crystal; space group; method; volume [Å^3/atom]; lab value
Pt₄AlTe₄Br₃; #164; r2SCAN+rVV10; 30; -
nickel antimonide Ni₃Sb; #115; r²SCAN; 14; Ni3Sb (Pmmn): volume = 13.02 Å³/atom (diffraction)